Computed values

## Hg2Ni2OF6 (space group Fd-3m, #227)
r²SCAN+U+rVV10 results
largest site-resolved magnetic moment: 1.74 μ_B
μ0M: 0.00 T
min(E_non-FM) − EFM: -15 meV per magnetic atom

## Cs2Ni2O3 (space group I4/mmm, #139)
DFT (r2SCAN) results
largest site-resolved magnetic moment: 1.22 μ_B
μ0M: 0.00 T
min(E_non-FM) − EFM: -170 meV per magnetic atom

## Mn2TiSn (space group Fm-3m, #225)
DFT (r2SCAN) results
largest site-resolved magnetic moment: 3.47 μ_B
μ0M: 0.92 T
modulus of the electron spin polarization P(EF): 37 %

## LiYbO2 (space group C2/m)
DFT (r2SCAN) results
largest site-resolved magnetic moment: 0.93 μ_B
min(E_non-FM) − EFM: -2 meV per magnetic atom
experiment: LiYbO2 (tetragonal, stretched diamond Yb lattice, I41/amd): ordered moment 1.26 μB (for Yb, 0.27 K, neutron powder diffraction)

## MoCl3 (space group P-31m)
r²SCAN+U results
largest site-resolved magnetic moment: 2.17 μ_B
μ0M: 0.00 T
min(E_non-FM) − EFM: -1.7 meV per magnetic atom

## Mn2FeWO6 (space group P1)
r²SCAN+U results
largest site-resolved magnetic moment: 4.17 μ_B
μ0M: 0.00 T
min(E_non-FM) − EFM: -31 meV per magnetic atom

## Li5Ni2NbO8 (space group P2, #3)
DFT (r2SCAN) results
largest site-resolved magnetic moment: 1.61 μ_B
μ0M: 0.00 T
min(E_non-FM) − EFM: -4 meV per magnetic atom

## Fe5Nb2O12 (space group R3, #146)
r²SCAN+rVV10 results
largest site-resolved magnetic moment: 3.78 μ_B
min(E_non-FM) − EFM: -144.4 meV per magnetic atom